Simulation summary

Task: estimate the r²SCAN-L result for Pd₆SnTe₂ (P6̄2m).
Answer: density of states within about 0.4 eV of the Fermi level 0.453 states/eV per atom

Task: estimate the LDA result for CaCuP2 (Cmcm).
Answer: density of states within about 0.2 eV of the Fermi level 0.260 states/eV per atom

Q: What does B3LYP give for neutral Fᵢ in double perovskite Ca₂OsInO₆ (40-atom supercell) (remark: not the ground state)?
A: The calculated gap between filled and empty levels is 1.090 eV, the net spin moment of the cell is 11 μB and the largest spin moment on one atom is 1.624 μB.

Task: estimate the HSE06 result for Al2SnTe (I-42d).
Answer: shear modulus (Hill average) 26.43 GPa, Young's modulus (Hill average) 66.71 GPa, elastic constant C11 70.59 GPa, elastic constant C12 36.08 GPa, elastic constant C13 33.55 GPa and elastic constant C33 72.84 GPa

Task: estimate the WC result for Au₃TaSe₂S₂ (Cmm2).
Answer: calculated band gap 0.3 eV

Q: What does r²SCAN+D3(BJ) give for neutral Va_{O} (3-fold site) in CuSO₃ (C2/m) (vs. pure elements, 30 atoms/cell) (remark: doubtful: it includes the strain energy of another functional's geometry)?
A: The formation energy is 2.8 eV.

Task: estimate the r²SCAN result for a HfPd₂In(110) slab (P4/mmm) (slab thickness = 7.1 Å).
Answer: surface energy 1.2 J/m²

Q: What does WC give for Cd_{Nb} in Sr₂AlNbO₆ (Fm3̄m) (1 of 4 replaced) (remark: doubtful: it includes the strain energy of another functional's geometry)?
A: The substitution energy is 12.0 eV.

Task: estimate the GW (G₀W₀@PBE) result for Cl_{Br} (site 1 of 3) in K₂TeBr₆ (P2₁/c) (doped with 8.33% chlorine).
Answer: calculated widest gap near the Fermi level 3.981 eV and calculated gap between filled and empty levels 3.981 eV
As measured, undoped K2TeBr6 (P21/c) has an optical gap of 2.17 eV (optical).

Task: estimate the r²SCAN result for the (010) surface of MgHgS2 (Cm) (4.1 Å film).
Answer: surface energy 0.4 J/m²

Task: estimate the r²SCAN result for Cl_{Te} in ScTeS (Cmcm) (1 of 12 replaced).
Answer: density of states within about 0.4 eV of the Fermi level 0.279 states/eV per atom

Task: estimate the BLYP result for a Ba₆NiCu(112̄0) slab (P3̄1c) (slab thickness = 7.6 Å) (remark: doubtful: it includes the strain energy of another functional's geometry).
Answer: surface energy 0.5 J/m²

Q: What does BLYP give for a neutral O interstitial in In4Al3Sb7 (Cm) (42-atom cell, from the pure elements) (remark: doubtful: it includes the strain energy of another functional's geometry)?
A: The formation energy is -2.1 eV.

Task: estimate the SCAN+rVV10 result for Li_{Zr} in ZrS (P4/nmm) (doped with 6.25% lithium).
Answer: density of states within about 0.4 eV of the Fermi level 0.508 states/eV per atom

Task: estimate the optB88-vdW result for Si_{C} in Hf₂PbC (P6₃/mmc) (1 of 8 replaced) (remark: doubtful: it includes the strain energy of another functional's geometry).
Answer: substitution energy 2.5 eV

Q: What does r²SCAN give for a CaLaNi₄Ge₂(112̄0) slab (P6̄m2) (slab thickness = 10.2 Å)?
A: The surface energy is 1.4 J/m².

Q: What does HSE06 give for neutral Va_{Pt} in MgPtNiAl (F4̄3m) (32-atom supercell)?
A: The density of states within about 0.4 eV of the Fermi level is 0.333 states/eV per atom.

Task: estimate the HSE06 result for Y2Cu2GeSn (P3m1) (remark: doubtful: it includes the strain energy of another functional's geometry).
Answer: formation energy -0.7 eV per atom

Q: What does HSE06 give for a Ti₄SnBiN₂(112̄0) slab (P6̄m2) (slab thickness = 6.4 Å)?
A: The density of states within about 0.2 eV of the Fermi level is 0.441 states/eV per atom.

Task: estimate the HSE06 result for neutral Va_{Sc} (next to 1 Al, 7 Mg and 6 Sc) in Mg₅Sc₆Al (Cmmm) (vs. pure elements, 36 atoms/cell) (remark: doubtful: it includes the strain energy of another functional's geometry).
Answer: formation energy 1.5 eV

Q: What does PBEsol give for a Sr₃Au₂Sn(110) slab (P4/mmm) (slab thickness = 10.7 Å)?
A: The density of states within about 0.2 eV of the Fermi level is 0.552 states/eV per atom.

Task: estimate the PBEsol result for Ga_{Pt} (next to 2 Co, 4 Fe, 2 Ni and 4 Pt) in Fe₄Co₂Pt₅Ni₅ (Amm2) (1 of 10 replaced).
Answer: density of states within about 0.4 eV of the Fermi level 0.877 states/eV per atom, spin polarisation near the Fermi level -52.65 %, net spin moment of the cell 39.34 μB and largest spin moment on one atom 2.977 μB

Q: What does TM give for Ge_{Sn} (site 2 of 2) in ordered Sn₀.₂₅Si₀.₇₅ (P3m1) (1 of 8 replaced) (remark: doubtful: it includes the strain energy of another functional's geometry)?
A: The substitution energy is -0.4 eV.

Q: What does PET-OMat-S (machine-learned potential) give for neutral Si_{Mn} (6-fold site) in YMn₄Si₂ (Cmmm) (vs. pure elements, 28 atoms/cell)?
A: The formation energy is 0.4 eV.